Relaxed structures from a DFT study of K on Ge's site in GeO2 (P42/mnm)

They can include metastable forms and reference structures, such as a clean host or a free molecule. Learned potentials proposed many of the starting structures, and made any amorphous part.

A periodic cell (Ge31KO64, charge -2, net moment 1 μB), relaxed in DD-RSH-CAM with forces of up to 0.18 eV/Å left:
96
Lattice="0 8.8233 -5.7402 8.8233 0 -5.7402 -8.8233 0 -5.7402" pbc="T T T"
O 0.897 7.927 -15.593
Ge 0.01 8.813 -14.355
O -1.383 7.418 -14.333
O 0.853 3.552 -12.926
O -0.859 5.239 -12.905
Ge -2.205 6.615 -12.91
Ge 2.218 6.603 -12.919
O -3.559 7.958 -12.905
O 0.855 7.964 -12.892
O 5.274 7.965 -12.92
O -1.355 3.037 -11.479
O 3.134 3.132 -11.477
Ge 0.005 4.391 -11.479
Ge -4.452 4.462 -11.456
O 1.373 5.735 -11.491
O 5.666 5.663 -11.472
O -3.064 5.765 -11.473
O 3.084 7.445 -11.489
O -5.781 7.475 -11.482
O -1.355 7.454 -11.481
Ge -4.434 8.806 -11.477
Ge 4.435 8.801 -11.48
Ge 2.243 2.215 -10.051
O -3.571 3.563 -10.059
O -0.85 5.264 -10.054
Ge 2.24 6.579 -10.06
O 0.887 7.931 -10.136
Ge -2.199 2.214 -9.976
O 5.259 3.548 -10.013
O 0.838 3.553 -10.037
O -5.276 5.278 -10.034
O 3.554 5.254 -10.037
Ge 6.585 6.549 -10.038
Ge -2.193 6.625 -10.04
Ge -6.687 6.688 -10.028
O -3.553 7.962 -10.044
O 5.273 7.971 -10.038
O -0.959 1.012 -9.648
O 3.121 7.431 -8.653
Ge 0.11 8.734 -8.711
O -3.15 1.41 -8.562
O 1.409 1.371 -8.59
O 5.711 1.389 -8.613
O -5.749 3.062 -8.615
O 3.073 3.074 -8.603
O 7.426 3.094 -8.626
O -1.425 3.169 -8.556
Ge -8.796 4.411 -8.604
Ge -4.418 4.408 -8.609
Ge 0.003 4.404 -8.609
Ge 4.38 4.426 -8.615
O -7.443 5.72 -8.586
O 1.39 5.705 -8.647
O 5.742 5.736 -8.597
O -3.056 5.753 -8.613
O -5.719 7.445 -8.583
O -1.361 7.461 -8.611
Ge -4.411 8.809 -8.603
Ge 4.422 8.818 -8.613
O 0.936 7.904 -7.421
O -5.242 0.835 -7.184
O 3.589 0.857 -7.158
Ge -6.564 2.215 -7.167
Ge -2.205 2.204 -7.164
Ge 2.209 2.204 -7.175
Ge 6.504 2.306 -7.176
O -3.565 3.552 -7.186
O 0.86 3.555 -7.164
O 5.225 3.591 -7.152
O -0.837 5.241 -7.183
O -5.267 5.26 -7.198
O 3.544 5.278 -7.169
Ge -2.235 6.539 -7.155
Ge 2.17 6.653 -7.205
O -0.851 0.851 -7.127
Ge 0.002 0.003 -5.769
K 8.54 0.207 -5.827
O 5.835 1.321 -5.751
O -3.064 1.349 -5.73
O 1.38 1.353 -5.746
O -7.27 1.471 -5.742
O -1.361 3.058 -5.726
O 3.063 3.069 -5.741
Ge -4.41 4.387 -5.747
Ge 0.012 4.427 -5.734
O 1.342 5.782 -5.74
O -1.481 7.209 -5.727
O -5.232 0.843 -4.288
O -0.823 0.826 -4.34
O 3.591 0.856 -4.329
Ge -2.221 2.198 -4.308
Ge 2.223 2.201 -4.313
O 0.864 3.548 -4.308
O -0.851 5.214 -4.276
O 1.424 1.342 -2.911
O -0.845 1.174 -1.9

A periodic cell (Ge31KO64, charge -1), relaxed in DD-RSH-CAM with forces of up to 0.10 eV/Å left:
96
Lattice="0 8.8233 -5.7402 8.8233 0 -5.7402 -8.8233 0 -5.7402" pbc="T T T"
O 0.899 7.931 -15.595
O -1.366 7.454 -14.352
Ge 0.099 8.737 -14.274
O 0.845 3.552 -12.922
O -0.861 5.25 -12.912
Ge -2.203 6.626 -12.92
Ge 2.236 6.579 -12.909
O -3.556 7.963 -12.916
O 5.276 7.966 -12.917
O 0.881 7.933 -12.847
O -1.383 3.056 -11.481
Ge 0.006 4.401 -11.482
Ge -4.484 4.496 -11.482
O 1.375 5.73 -11.482
O -3.072 5.772 -11.482
O 3.087 7.434 -11.482
O -5.786 7.476 -11.482
O -1.355 7.455 -11.482
Ge -4.437 8.803 -11.482
Ge 4.416 8.782 -11.482
Ge 2.25 2.206 -10.055
O -3.61 3.599 -10.066
O -0.861 5.25 -10.052
Ge 6.585 6.532 -10.054
Ge 2.236 6.579 -10.055
O 0.881 7.934 -10.117
Ge -2.328 2.314 -10.027
O 5.267 3.545 -10.016
O 0.844 3.552 -10.042
O 3.553 5.25 -10.037
O -5.295 5.29 -10.039
Ge -2.203 6.626 -10.044
Ge -6.679 6.675 -10.028
O -3.557 7.963 -10.048
O 5.277 7.966 -10.046
O -0.852 1.173 -9.61
Ge 0.098 8.738 -8.69
O 1.413 1.344 -8.577
O -3.117 1.389 -8.607
O 5.707 1.387 -8.617
O -5.756 3.066 -8.617
O -1.389 3.084 -8.595
O 3.068 3.065 -8.607
O 7.435 3.083 -8.629
Ge -8.795 4.411 -8.605
Ge -4.448 4.426 -8.603
Ge 0.028 4.411 -8.618
Ge 4.376 4.426 -8.621
O -7.447 5.725 -8.584
O -3.072 5.747 -8.622
O 1.377 5.725 -8.64
O 5.751 5.747 -8.601
O -5.725 7.441 -8.577
O 3.099 7.442 -8.647
O -1.367 7.456 -8.611
Ge -4.412 8.806 -8.602
Ge 4.411 8.806 -8.621
O 0.899 7.931 -7.369
O -5.234 0.84 -7.192
O -0.832 0.825 -7.153
O 3.591 0.856 -7.152
Ge -6.573 2.206 -7.168
Ge -2.22 2.191 -7.171
Ge 2.214 2.203 -7.172
Ge 6.495 2.313 -7.196
O -3.557 3.546 -7.207
O 0.86 3.548 -7.173
O 5.214 3.598 -7.157
O -5.27 5.25 -7.187
O -0.858 5.205 -7.203
O 3.529 5.289 -7.185
Ge -2.239 6.533 -7.17
Ge 2.144 6.676 -7.196
Ge 0.001 0.001 -5.742
K 8.479 0.234 -5.742
O -3.06 1.339 -5.742
O 5.841 1.325 -5.742
O 1.374 1.352 -5.742
O -7.284 1.462 -5.742
O -1.358 3.038 -5.742
O -5.686 3.116 -5.742
O 3.058 3.075 -5.742
Ge -4.403 4.372 -5.742
Ge 0.008 4.418 -5.742
O -3.157 5.658 -5.742
O 1.33 5.784 -5.742
O -1.468 7.189 -5.742
O -5.233 0.84 -4.291
O -0.832 0.825 -4.332
O 3.591 0.856 -4.331
Ge -2.22 2.191 -4.313
Ge 2.214 2.204 -4.312
O 0.859 3.549 -4.311
O -0.858 5.204 -4.281
O 1.413 1.344 -2.907
O -0.85 1.177 -1.872

A periodic cell (Ge31KO64, charge +1), relaxed in DD-RSH-CAM with forces of up to 0.25 eV/Å left:
96
Lattice="0 8.8233 -5.7402 8.8233 0 -5.7402 -8.8233 0 -5.7402" pbc="T T T"
O 1.067 8.374 -15.746
O 1.325 5.851 -14.406
O -1.292 7.486 -14.406
O 0.876 3.507 -12.938
O -0.826 5.244 -12.939
Ge -2.168 6.646 -12.943
Ge 2.206 6.609 -12.933
O -3.539 7.99 -12.934
O 0.87 7.973 -12.892
O 5.308 7.961 -12.905
O -1.376 3.067 -11.497
Ge 0.012 4.388 -11.486
Ge -4.439 4.513 -11.512
O 1.352 5.734 -11.507
O -3.043 5.783 -11.507
O -1.325 7.449 -11.497
O 3.079 7.421 -11.502
O -5.733 7.479 -11.495
Ge -4.396 8.81 -11.465
Ge 4.41 8.785 -11.486
O 1.437 0.686 -10.806
O 0.843 3.474 -10.051
O -3.585 3.636 -10.072
O -0.842 5.227 -10.052
O 3.494 5.19 -10.071
O -5.258 5.295 -10.057
Ge 6.565 6.513 -10.081
Ge -6.533 6.627 -10.074
Ge -2.174 6.621 -10.059
Ge 2.216 6.582 -10.076
O 0.889 7.941 -10.115
O 5.297 7.974 -10.064
Ge -2.358 2.326 -10.033
O 5.196 3.517 -10.044
O -3.522 7.948 -10.042
Ge 2.232 2.094 -9.908
O -0.861 1.268 -9.596
O -5.707 3.096 -8.693
O 7.425 3.116 -8.658
O 1.366 5.737 -8.65
O 3.105 7.429 -8.665
Ge 0.079 8.726 -8.686
O -3.15 1.405 -8.599
O 5.751 1.39 -8.606
O -1.401 3.074 -8.579
O 3.066 3.054 -8.576
Ge 0.052 4.394 -8.619
Ge 4.358 4.43 -8.63
Ge -4.411 4.453 -8.607
O -3.069 5.742 -8.62
O 5.76 5.77 -8.617
O -5.717 7.445 -8.6
O -1.355 7.442 -8.61
Ge -4.351 8.809 -8.584
Ge 4.407 8.799 -8.631
Ge 0.025 0.054 -8.493
O 1.376 1.383 -8.43
Ge -6.492 2.263 -7.334
O 0.9 7.988 -7.337
O -5.302 0.827 -7.173
Ge -2.241 2.189 -7.156
Ge 6.509 2.347 -7.211
O -3.633 3.511 -7.179
O 5.225 3.621 -7.184
O -5.343 5.185 -7.188
O -0.861 5.182 -7.22
O 3.527 5.297 -7.196
Ge -2.229 6.503 -7.173
Ge 2.131 6.704 -7.215
O -0.873 0.844 -7.107
O 3.604 0.847 -7.149
Ge 2.243 2.233 -7.114
O 0.883 3.583 -7.146
K 8.159 0.265 -5.792
O 5.815 1.365 -5.752
O -3.198 5.652 -5.757
Ge 0.007 0.001 -5.731
O -3.074 1.337 -5.737
O 1.377 1.361 -5.727
O -5.916 2.866 -5.734
O -1.377 3.048 -5.742
O 3.093 3.088 -5.731
Ge -4.443 4.362 -5.741
Ge -0.001 4.431 -5.746
O 1.329 5.856 -5.728
O -1.409 7.091 -5.747
O -0.825 0.824 -4.328
O 3.587 0.846 -4.335
Ge -2.212 2.189 -4.32
Ge 2.224 2.207 -4.347
O 0.882 3.573 -4.319
O -0.872 5.193 -4.293
O -5.145 0.858 -4.238
O 1.443 1.363 -2.918
Ge 0.02 4.412 -2.895
O -0.776 1.26 -1.906

A periodic cell (Ge31KO64, charge +3), relaxed in DD-RSH-CAM with forces of up to 0.43 eV/Å left:
96
Lattice="0 8.8233 -5.7402 8.8233 0 -5.7402 -8.8233 0 -5.7402" pbc="T T T"
O 1.047 8.18 -15.716
O -1.329 7.42 -14.345
O 0.9 3.528 -12.937
O -0.848 5.197 -12.942
Ge -2.2 6.61 -12.905
Ge 2.201 6.628 -12.93
O -3.555 7.969 -12.92
O 0.836 8.001 -12.949
O 5.337 7.962 -12.896
Ge -0.023 4.376 -11.481
Ge -4.427 4.467 -11.466
O 1.36 5.718 -11.527
O -3.053 5.763 -11.48
O -5.709 7.418 -11.493
O -1.339 7.44 -11.496
O 3.095 7.404 -11.513
Ge -4.42 8.787 -11.474
Ge -0.006 8.808 -11.52
Ge 4.384 8.758 -11.468
O -1.439 3.067 -11.396
O 0.934 7.889 -10.204
O 3.533 5.194 -10.096
Ge -6.487 6.535 -10.085
Ge 2.232 6.532 -10.092
Ge -2.188 6.62 -10.064
O 5.306 7.948 -10.054
O 0.811 3.456 -10.047
O 5.221 3.542 -10.049
O -3.569 3.564 -10.045
O -5.236 5.243 -10.029
O -0.829 5.263 -10.042
Ge 6.579 6.557 -9.983
O -3.542 7.968 -10.034
Ge -2.204 2.241 -9.915
Ge 2.25 2.229 -9.872
O -0.964 0.957 -9.77
Ge 0.186 8.613 -8.803
O -5.708 3.068 -8.689
O 1.381 5.696 -8.66
O -7.457 5.832 -8.652
O 3.107 7.398 -8.675
O 5.682 1.404 -8.596
Ge -4.364 4.402 -8.602
Ge -0.004 4.406 -8.599
Ge -8.71 4.492 -8.628
Ge 4.36 4.455 -8.624
O -3.049 5.744 -8.624
O 5.74 5.739 -8.593
O -5.721 7.436 -8.613
O -1.347 7.484 -8.612
Ge -4.401 8.797 -8.595
Ge 4.41 8.793 -8.61
Ge -0.118 0.104 -8.535
O -3.154 1.406 -8.538
O 1.365 1.397 -8.507
O 3.083 3.085 -8.541
O -1.423 3.156 -8.508
O 0.899 7.934 -7.372
Ge -6.482 2.272 -7.334
O -5.337 0.802 -7.167
O 5.231 3.645 -7.177
O -5.281 5.204 -7.179
O 3.539 5.271 -7.172
Ge -2.226 6.553 -7.221
Ge 2.171 6.641 -7.225
O 3.591 0.828 -7.149
O -0.902 0.872 -7.095
Ge -2.235 2.215 -7.136
Ge 2.203 2.215 -7.116
O -3.619 3.527 -7.129
O 0.846 3.58 -7.148
O -0.838 5.309 -7.144
Ge 6.262 2.273 -7.031
K 8.456 0.724 -6.194
O -3.099 1.323 -5.734
O 5.777 1.275 -5.681
O 1.355 1.355 -5.728
O -5.972 2.82 -5.721
O -1.388 3.045 -5.714
O 3.091 3.05 -5.738
Ge 0.003 4.405 -5.732
Ge -4.342 4.464 -5.746
O -3.058 5.751 -5.737
O 1.343 5.823 -5.73
O -1.371 7.409 -5.712
O -7.312 0.285 -4.971
O -0.81 0.762 -4.301
O 3.559 0.808 -4.31
O -5.244 0.854 -4.263
Ge -2.273 2.133 -4.346
Ge 2.222 2.188 -4.345
O 0.915 3.605 -4.317
O -0.851 5.268 -4.306
O -1.266 3.071 -3.072
O 1.381 1.347 -2.889
O -0.996 2.08 -2.133

A periodic cell (Ge31KO64, net moment 1 μB), relaxed in DD-RSH-CAM with forces of up to 0.16 eV/Å left:
96
Lattice="0 8.8233 -5.7402 8.8233 0 -5.7402 -8.8233 0 -5.7402" pbc="T T T"
O 1.103 8.353 -15.738
O 1.331 5.852 -14.409
O -1.321 7.441 -14.374
O 0.878 3.507 -12.948
O -0.826 5.237 -12.928
Ge -2.176 6.632 -12.934
Ge 2.195 6.629 -12.941
O -3.544 7.986 -12.921
O 0.842 7.993 -12.934
O 5.309 7.962 -12.904
O -1.349 3.053 -11.499
Ge 0.012 4.38 -11.482
Ge 4.373 4.384 -11.483
Ge -4.414 4.481 -11.49
O 1.349 5.736 -11.515
O 5.63 5.662 -11.484
O -3.038 5.775 -11.497
O -1.331 7.45 -11.496
O 3.074 7.431 -11.508
O -5.716 7.472 -11.499
Ge -4.392 8.815 -11.461
Ge 4.433 8.809 -11.482
O 1.473 0.652 -10.797
O -3.556 3.595 -10.069
O -0.837 5.247 -10.057
O 3.486 5.19 -10.072
O -5.243 5.288 -10.052
Ge -6.526 6.641 -10.073
Ge -2.169 6.621 -10.052
Ge 2.215 6.58 -10.079
O 0.89 7.939 -10.141
O 5.284 7.976 -10.053
Ge -2.234 2.252 -9.978
O 0.821 3.467 -10.042
O 5.178 3.515 -10.048
Ge 6.56 6.533 -10.05
O -3.516 7.947 -10.038
Ge 2.215 2.087 -9.909
O -0.959 1.08 -9.661
O -5.708 3.096 -8.694
O 7.406 3.136 -8.659
O 1.369 5.72 -8.656
O 3.119 7.419 -8.672
Ge 0.087 8.724 -8.715
Ge -0.061 0.11 -8.556
O -3.174 1.42 -8.56
O 5.757 1.387 -8.602
O 3.059 3.056 -8.575
Ge -4.384 4.432 -8.613
Ge 0.004 4.384 -8.607
Ge 4.355 4.42 -8.625
O -3.058 5.744 -8.606
O 5.739 5.753 -8.611
O -5.701 7.445 -8.599
O -1.351 7.457 -8.608
Ge -4.348 8.81 -8.58
Ge 4.416 8.81 -8.622
O -1.467 3.189 -8.535
O 1.362 1.4 -8.438
O 0.937 7.975 -7.384
Ge -6.489 2.265 -7.334
O -5.31 0.825 -7.168
O 3.606 0.851 -7.151
Ge -2.234 2.218 -7.155
Ge 6.512 2.341 -7.194
O -3.658 3.509 -7.152
O 5.224 3.609 -7.177
O -5.342 5.191 -7.194
O -0.835 5.237 -7.192
O 3.534 5.281 -7.183
Ge -2.227 6.514 -7.156
Ge 2.153 6.68 -7.226
O -0.89 0.87 -7.098
Ge 2.229 2.237 -7.118
O 0.87 3.589 -7.138
K 8.25 0.252 -5.905
Ge 0.004 0.004 -5.765
O 5.829 1.356 -5.758
O -3.074 1.348 -5.73
O 1.38 1.361 -5.73
O -5.941 2.861 -5.729
O -1.389 3.071 -5.728
O 3.089 3.086 -5.734
Ge 0.002 4.448 -5.736
O 1.342 5.856 -5.726
O -1.443 7.127 -5.719
Ge 2.23 2.208 -4.353
O -0.822 0.828 -4.347
O 3.59 0.851 -4.332
Ge -2.219 2.201 -4.316
O 0.88 3.576 -4.315
O -0.864 5.21 -4.288
O -5.135 0.862 -4.231
O 1.455 1.365 -2.928
Ge 0.011 4.417 -2.892
O -0.774 1.273 -1.963

A periodic cell (Ge31KO64, charge -1), relaxed in HSE06 with forces of up to 0.14 eV/Å left:
96
Lattice="0 8.8233 -5.7402 8.8233 0 -5.7402 -8.8233 0 -5.7402" pbc="T T T"
O 0.887 7.935 -15.624
O -1.338 7.405 -14.318
Ge 0.071 8.733 -14.293
O 0.862 3.541 -12.918
O -0.859 5.232 -12.892
Ge -2.202 6.603 -12.913
Ge 2.238 6.59 -12.911
O 0.888 7.941 -12.857
O -3.541 7.961 -12.915
O 5.276 7.97 -12.921
K -0.279 0.379 -11.487
O -1.307 2.987 -11.483
Ge 0.043 4.404 -11.482
O 1.384 5.736 -11.48
O -3.077 5.76 -11.482
O -1.345 7.448 -11.483
O -5.774 7.494 -11.485
O 3.092 7.453 -11.482
Ge -4.411 8.816 -11.482
Ge 0.002 8.818 -11.482
Ge 4.427 8.815 -11.482
Ge 2.286 2.228 -10.054
O -3.599 3.607 -10.067
O -0.858 5.233 -10.073
Ge -2.201 6.603 -10.053
Ge 2.239 6.592 -10.052
Ge 6.622 6.571 -10.058
O 0.891 7.943 -10.108
O -3.542 7.958 -10.05
Ge -2.302 2.328 -10.032
O 0.86 3.538 -10.044
O 5.284 3.541 -10.017
O -5.299 5.3 -10.038
O 3.569 5.267 -10.039
Ge -6.678 6.681 -10.034
O 5.276 7.97 -10.044
O -1.205 0.851 -9.597
Ge 0.066 8.735 -8.672
O -3.078 1.376 -8.596
O 1.362 1.359 -8.615
O -5.747 3.07 -8.624
O -1.395 3.131 -8.606
O 3.079 3.069 -8.601
O 7.443 3.121 -8.619
Ge -8.803 4.412 -8.604
Ge -4.43 4.445 -8.603
Ge 0.019 4.411 -8.62
Ge 4.396 4.442 -8.622
O -7.449 5.725 -8.581
O 1.374 5.727 -8.644
O 5.757 5.75 -8.609
O -3.069 5.752 -8.616
O -5.726 7.448 -8.587
O -1.338 7.402 -8.646
O 3.097 7.45 -8.637
Ge -4.415 8.78 -8.605
Ge 4.412 8.785 -8.619
O 0.882 7.94 -7.34
O -5.2 0.862 -7.207
O 3.576 0.862 -7.173
Ge -6.537 2.23 -7.167
Ge -2.175 2.218 -7.166
Ge 2.2 2.201 -7.18
Ge 6.531 2.325 -7.191
O -3.544 3.542 -7.208
O 0.863 3.55 -7.177
O 5.229 3.602 -7.158
O -0.839 5.235 -7.195
O -5.257 5.267 -7.182
O 3.528 5.296 -7.188
Ge -2.202 6.572 -7.167
Ge 2.142 6.686 -7.193
O -0.826 0.838 -7.148
O 1.37 1.345 -5.743
O -7.197 1.444 -5.743
O -3.037 1.355 -5.743
O 5.77 1.38 -5.738
O -5.662 3.146 -5.741
O -1.33 3.07 -5.742
O 3.055 3.069 -5.742
Ge -4.372 4.396 -5.74
Ge 0.024 4.438 -5.743
Ge 4.326 4.483 -5.744
O -3.114 5.681 -5.742
O 1.348 5.781 -5.745
O -1.44 7.282 -5.743
O -0.827 0.84 -4.338
O -5.199 0.86 -4.278
O 3.572 0.861 -4.309
Ge -2.174 2.218 -4.32
Ge 2.196 2.199 -4.303
O 0.865 3.552 -4.309
O -0.84 5.233 -4.292
O -3.074 1.371 -2.891
O 1.356 1.365 -2.864
O -1.23 0.838 -1.888

A periodic cell (Ge31KO64, net moment 1 μB), relaxed in HSE06:
96
Lattice="0 8.8233 -5.7402 8.8233 0 -5.7402 -8.8233 0 -5.7402" pbc="T T T"
O 0.85 7.926 -15.641
O -1.351 7.391 -14.316
Ge 0.063 8.738 -14.293
O 0.863 3.532 -12.913
O -0.856 5.231 -12.892
Ge -2.2 6.602 -12.895
Ge 2.238 6.596 -12.91
O 0.887 7.94 -12.862
O -3.54 7.956 -12.913
O 5.316 7.956 -12.901
K -0.256 0.483 -11.483
O -1.313 2.994 -11.482
Ge 0.05 4.406 -11.482
O 1.39 5.739 -11.482
O -3.078 5.751 -11.483
O -1.342 7.448 -11.483
O -5.78 7.498 -11.483
O 3.1 7.458 -11.482
Ge -4.411 8.822 -11.483
Ge 0.004 8.817 -11.483
Ge 2.297 2.229 -10.056
O 0.862 3.531 -10.051
O -3.606 3.595 -10.069
O -0.857 5.231 -10.073
Ge -2.201 6.601 -10.072
Ge 2.238 6.596 -10.054
O 0.886 7.941 -10.103
O -3.54 7.955 -10.052
O 5.316 7.957 -10.063
Ge -2.3 2.333 -10.033
O 5.29 3.56 -10.02
O -5.308 5.293 -10.041
O 3.585 5.283 -10.043
Ge 6.576 6.524 -9.986
Ge -6.685 6.689 -10.035
O -1.242 0.832 -9.592
Ge 0.062 8.74 -8.673
O -3.072 1.374 -8.593
O 1.361 1.357 -8.621
O -5.751 3.066 -8.627
O -1.385 3.134 -8.602
O 3.073 3.066 -8.598
O 7.441 3.133 -8.623
Ge -8.797 4.416 -8.596
Ge -4.45 4.429 -8.61
Ge 0.025 4.415 -8.629
Ge 4.373 4.428 -8.614
O -7.447 5.727 -8.581
O -3.085 5.73 -8.648
O 1.376 5.727 -8.644
O 5.738 5.731 -8.576
O -1.352 7.39 -8.65
O -5.725 7.455 -8.588
O 3.098 7.455 -8.636
Ge -4.404 8.78 -8.612
Ge 4.42 8.781 -8.613
O 0.847 7.926 -7.325
O 3.588 0.85 -7.181
O -5.185 0.866 -7.211
Ge -6.526 2.229 -7.168
Ge -2.171 2.218 -7.164
Ge 2.194 2.191 -7.181
Ge 6.526 2.333 -7.191
O -3.534 3.56 -7.204
O 0.855 3.557 -7.182
O 5.218 3.595 -7.156
O -5.239 5.283 -7.181
O -0.844 5.274 -7.172
O 3.516 5.293 -7.184
Ge -2.246 6.525 -7.239
Ge 2.138 6.69 -7.191
O -0.826 0.84 -7.146
Ge 4.419 0.004 -5.742
O 1.371 1.34 -5.742
O -7.144 1.413 -5.742
O -3.032 1.361 -5.742
O 5.772 1.374 -5.741
O -1.33 3.08 -5.743
O 3.046 3.059 -5.742
O -5.665 3.159 -5.742
Ge -4.371 4.403 -5.742
Ge 0.036 4.42 -5.743
Ge 4.316 4.476 -5.742
O -3.079 5.714 -5.742
O 1.339 5.783 -5.743
O -1.404 7.325 -5.742
O -0.826 0.841 -4.339
O 3.587 0.85 -4.304
O -5.185 0.867 -4.274
Ge -2.171 2.219 -4.321
Ge 2.194 2.191 -4.304
O 0.855 3.558 -4.303
O -0.844 5.274 -4.313
O -3.071 1.373 -2.892
O 1.359 1.358 -2.863
O -1.249 0.829 -1.893

A periodic cell (Ge31KO64, charge -3), relaxed in HSE06:
96
Lattice="0 8.8233 -5.7402 8.8233 0 -5.7402 -8.8233 0 -5.7402" pbc="T T T"
O 0.924 7.904 -15.549
O -1.362 7.422 -14.327
Ge 0.014 8.814 -14.337
O 0.852 3.555 -12.925
O -0.861 5.25 -12.898
Ge -2.202 6.618 -12.914
Ge 2.217 6.614 -12.914
O -3.549 7.971 -12.907
O 0.865 7.97 -12.874
O 5.278 7.988 -12.928
K -0.186 0.227 -11.481
O -1.318 3.005 -11.481
O 3.143 3.163 -11.48
Ge -4.432 4.435 -11.481
Ge 0.004 4.383 -11.481
Ge 4.419 4.426 -11.481
O 5.676 5.709 -11.481
O -3.068 5.768 -11.481
O 1.362 5.75 -11.481
O -5.773 7.481 -11.481
O -1.351 7.453 -11.481
O 3.084 7.467 -11.481
Ge -4.434 8.82 -11.481
O -3.557 3.573 -10.063
O -0.861 5.249 -10.065
O -3.549 7.971 -10.054
O 0.865 7.97 -10.088
Ge -2.21 2.209 -9.999
Ge 2.263 2.24 -10.048
O 0.852 3.555 -10.036
O 5.27 3.579 -10.036
O -5.273 5.277 -10.048
O 3.553 5.279 -10.028
Ge -2.203 6.617 -10.048
Ge 2.217 6.614 -10.049
Ge 6.602 6.583 -10.05
Ge -6.663 6.67 -10.02
O 5.277 7.987 -10.034
O -1.028 0.97 -9.607
O 5.633 1.446 -8.662
O 7.409 3.167 -8.654
Ge -4.405 0.006 -8.611
O -3.187 1.442 -8.561
O 1.392 1.38 -8.594
O -5.742 3.079 -8.619
O 3.082 3.079 -8.602
O -1.416 3.17 -8.567
Ge -8.821 4.411 -8.609
Ge -4.41 4.424 -8.611
Ge 0.002 4.411 -8.612
Ge 4.413 4.424 -8.61
O -7.439 5.705 -8.577
O 1.384 5.705 -8.645
O -3.074 5.755 -8.618
O 5.75 5.755 -8.603
O -5.697 7.443 -8.579
O -1.361 7.419 -8.636
O 3.126 7.443 -8.643
Ge 0.013 8.814 -8.625
O 0.924 7.904 -7.413
O -5.253 0.843 -7.188
O 3.566 0.862 -7.16
Ge -6.56 2.241 -7.173
Ge -2.207 2.213 -7.171
Ge 2.208 2.207 -7.174
Ge 6.613 2.209 -7.223
O -3.555 3.577 -7.185
O 0.864 3.56 -7.167
O 5.266 3.573 -7.159
O -5.27 5.279 -7.194
O -0.84 5.255 -7.187
O 3.55 5.277 -7.173
Ge -2.221 6.584 -7.172
Ge 2.16 6.669 -7.201
O -0.855 0.857 -7.116
Ge -0.002 0.007 -5.741
Ge 4.441 0.006 -5.741
O 5.797 1.339 -5.74
O -3.082 1.371 -5.741
O 1.369 1.362 -5.74
O -7.229 1.487 -5.74
O -1.358 3.083 -5.741
O 3.065 3.069 -5.741
Ge 0.009 4.44 -5.741
O 1.347 5.781 -5.741
O -1.466 7.262 -5.74
O -0.855 0.857 -4.365
O -5.254 0.842 -4.294
O 3.565 0.862 -4.32
Ge -2.207 2.213 -4.311
Ge 2.207 2.207 -4.306
O 0.864 3.56 -4.314
O -0.841 5.255 -4.294
Ge -4.405 0.007 -2.87
O 1.39 1.382 -2.886
O -1.037 0.961 -1.875

A periodic cell (Ge31KO64, net moment 1 μB), relaxed in DD-RSH-CAM with forces of up to 0.12 eV/Å left:
96
Lattice="0 8.8233 -5.7402 8.8233 0 -5.7402 -8.8233 0 -5.7402" pbc="T T T"
O 0.906 7.957 -15.608
O -1.364 7.451 -14.353
Ge 0.094 8.734 -14.272
Ge 4.405 8.803 -14.335
O 0.861 3.506 -12.903
O -0.847 5.234 -12.915
Ge -2.197 6.631 -12.917
Ge 2.232 6.579 -12.91
O -3.565 7.976 -12.922
O 5.281 7.965 -12.915
O 0.883 7.934 -12.847
O -1.367 3.045 -11.482
Ge 0.003 4.409 -11.482
Ge -4.478 4.506 -11.482
O 1.374 5.72 -11.482
O -3.063 5.783 -11.482
O 3.083 7.426 -11.482
O -5.792 7.491 -11.482
O -1.35 7.455 -11.482
Ge -4.421 8.796 -11.482
Ge 4.415 8.776 -11.482
O 0.861 3.506 -10.06
O -3.601 3.612 -10.07
Ge 6.583 6.522 -10.054
Ge 2.232 6.579 -10.054
O 0.883 7.934 -10.116
Ge -2.333 2.319 -10.027
Ge 2.305 2.261 -9.973
O 5.249 3.536 -10.021
O -0.847 5.235 -10.049
O 3.542 5.235 -10.04
O -5.289 5.304 -10.043
Ge -2.197 6.63 -10.047
Ge -6.683 6.678 -10.029
O -3.565 7.976 -10.042
O 5.281 7.965 -10.049
O -0.847 1.182 -9.601
O -5.733 3.088 -8.656
Ge 0.093 8.733 -8.692
O -3.128 1.391 -8.605
O 1.428 1.362 -8.574
O 5.695 1.391 -8.619
O -1.391 3.08 -8.595
O 3.09 3.088 -8.568
O 7.434 3.08 -8.628
Ge -8.799 4.401 -8.612
Ge 0.024 4.401 -8.611
Ge -4.429 4.451 -8.61
Ge 4.395 4.451 -8.613
O -7.453 5.719 -8.583
O 1.371 5.719 -8.64
O -3.068 5.752 -8.627
O 5.755 5.752 -8.597
O -5.728 7.444 -8.577
O 3.095 7.444 -8.647
O -1.364 7.451 -8.611
Ge 4.405 8.804 -8.629
O 0.905 7.957 -7.356
Ge -6.519 2.261 -7.251
O -0.832 0.825 -7.153
O -5.273 0.852 -7.173
O 3.589 0.855 -7.151
Ge -2.221 2.189 -7.169
Ge 2.213 2.203 -7.151
Ge 6.491 2.318 -7.196
O -3.574 3.536 -7.202
O 0.86 3.547 -7.172
O 5.222 3.612 -7.153
O -5.282 5.235 -7.184
O -0.861 5.197 -7.204
O 3.535 5.304 -7.181
Ge -2.241 6.522 -7.169
Ge 2.14 6.678 -7.195
Ge 0 0 -5.742
K 8.388 0.218 -5.741
O -3.071 1.339 -5.742
O 1.373 1.347 -5.742
O 5.837 1.329 -5.742
O -7.31 1.417 -5.742
O -1.366 3.035 -5.742
O -5.72 3.084 -5.741
O 3.062 3.079 -5.742
Ge -4.408 4.371 -5.742
Ge 0.002 4.419 -5.742
O -3.165 5.656 -5.742
O 1.331 5.787 -5.742
O -1.46 7.157 -5.742
O -0.832 0.825 -4.331
O -5.274 0.852 -4.311
O 3.589 0.855 -4.333
Ge -2.22 2.189 -4.315
Ge 2.213 2.203 -4.333
O 0.86 3.547 -4.311
O -0.862 5.197 -4.28
O 1.429 1.362 -2.91
O -0.846 1.182 -1.882
